formula; space group; experiment; theory; cell volume per atom [Å³ per atom]
cubic IrHfTe; F-43m; -; rev-vdW-DF2; 21.9
Ca3SnN; Pm-3m; -; r2SCAN+rVV10; 23.1
orthorhombic GaCdPS; Pmn2_1; -; HSE; 22.7
hexagonal NbIn3S2; P-6m2; -; rev-vdW-DF2; 22.9
Yb2InPb2; Cmmm; -; r²SCAN; 27.4
ThCr2Si2-type Pd2BaAs2; -; -; r²SCAN; 21.3
rhombohedral RbClO3; R3m; volume = 17.51 Å³/atom (diffraction); r²SCAN; 17.3
trigonal Zn3Cu2Li; P-3m1; -; r²SCAN; 12.6